A15 Nb3Pb in Pm-3n, No. 223 | vdW-DF2 | a 5.497 Å [expt.: a = 5.333 Å (diffraction)]
klockmannite CuSe in P63/mmc | PBE0 | a 4.019 Å | unit-cell edge length c 17.378 Å [expt.: a = 3.94, c = 17.25 Å (klockmannite, approximately B18 type, subcell; superstructure a'=12a)]
Be2(BO3)(OH) in Pbca | PBE+D3 | a 4.442 Å | unit-cell edge length b 9.778 Å | unit-cell edge length c 12.093 Å [expt.: a = 4.434, b = 9.754, c = 12.231 Å (diffraction, on the paper's own axes)]
Ru2TiSi in Fm-3m, No. 225 | BEEF-vdW | a 6.004 Å [expt.: a = 5.96 Å (L2_1, powder, XRD Rietveld refinement)]
Li2In2SiSe6 in Cc, No. 9 | PBEsol | a 12.614 Å | unit-cell edge length b 7.359 Å | unit-cell edge length c 12.552 Å | unit-cell angle β 110.13 deg [expt.: a = 12.621, b = 7.379, c = 12.58 Å (single crystal, 296 K, single-crystal diffraction, on the paper's own axes)]
LiBaB9O15 in R-3c | HSE06+D3 | a 10.957 Å | unit-cell edge length c 16.982 Å [expt.: a = 10.982, c = 17.067 Å (diffraction)]
cerium tritelluride (CeTe3) in Cmcm, No. 63 | SCAN | a 4.393 Å | unit-cell edge length b 26.255 Å | unit-cell edge length c 4.395 Å [expt.: b = 26.02 Å (single crystal, X-ray diffraction, on the paper's own axes)]
Pd2Al in Pnma, No. 62 | PBE+D3 | a 5.388 Å | unit-cell edge length b 4.061 Å | unit-cell edge length c 7.757 Å
delafossite palladium cobaltate | revPBE | a 2.883 Å | unit-cell edge length c 17.941 Å [expt.: a = 2.831, c = 17.746 Å (delafossite 3R, hexagonal setting, powder X-ray diffraction)]
B2 YAu | PBE+D3 | a 3.559 Å [expt.: a = 3.559 Å (diffraction)]
strontium azide (Sr(N3)2) in Fddd, No. 70 | HSE06 | a 6.122 Å | unit-cell edge length b 11.581 Å | unit-cell edge length c 12.033 Å [expt.: a = 6.12, b = 11.546, c = 11.826 Å (single crystal, single-crystal X-ray diffraction, on the paper's own axes)]
calcium carbide (CaC2) in I4/mmm, No. 139 | PBE0 | a 3.878 Å | unit-cell edge length c 6.384 Å [expt.: a = 3.89, c = 6.38 Å (I, tetragonal)]
PbSiO3 in P2/c | vdW-DF2 | a 11.455 Å | unit-cell edge length b 7.235 Å | unit-cell edge length c 13.358 Å | unit-cell angle β 119.36 deg [expt.: a = 11.195, b = 7.037 Å (single crystal, single-crystal X-ray diffraction, on the paper's own axes)]
antimony trifluoride (SbF3) in Ama2, No. 40 | MS2 | a 7.135 Å | unit-cell edge length b 7.457 Å | unit-cell edge length c 4.924 Å [expt.: a = 7.26, b = 7.46, c = 4.95 Å (single crystal, single-crystal diffraction, on the paper's own axes)]
CsCl-type ScPt | revTPSS | a 3.268 Å [expt.: a = 3.268 Å (CsCl type)]
sodium bromate (NaBrO3) in P213, No. 198 | r2SCAN+D3 | a 6.621 Å [expt.: a = 6.711 Å (gamma-irradiated to 19.94 Mrad, X-ray symmetric focusing camera)]
W10O29 in P2/m | LDA | a 11.987 Å | unit-cell edge length b 3.760 Å | unit-cell edge length c 23.463 Å | unit-cell angle β 94.48 deg [expt.: a = 12.08, b = 3.782, c = 23.62 Å (polycrystal, powder X-ray diffraction, on the paper's own axes)]
C15 HfCo2 in Fd-3m | HSE06+D3 | a 6.875 Å [expt.: a = 6.896 Å (C15, 298 K)]
Tl2BiP2S7 in C2/c | PBE | a 23.722 Å | unit-cell edge length b 6.813 Å | unit-cell edge length c 19.382 Å | unit-cell angle β 119.78 deg
Heusler Fe2MnSi | r2SCAN | a 5.565 Å [expt.: a = 5.671 Å (experiment)]
NiTa2O6 in P42/mnm | rev-vdW-DF2 | a 4.748 Å | unit-cell edge length c 9.088 Å [expt.: a = 4.722, c = 9.15 Å (trirutile)]
CsCdAuS2 in Cmme, No. 67 | PBE | a 6.840 Å | unit-cell edge length b 14.197 Å | unit-cell edge length c 6.219 Å [expt.: a = 6.583, b = 14.055, c = 6.037 Å (diffraction, on the paper's own axes)]
Cs2Ag2TiS4 in P42/mcm, No. 132 | PBEsol | a 5.934 Å | unit-cell edge length c 13.600 Å [expt.: a = 6.024, c = 13.566 Å (153 K, X-ray diffraction)]
antifluorite magnesium stannide | PBEsol | a 6.746 Å [expt.: a = 6.765 Å (300 K)]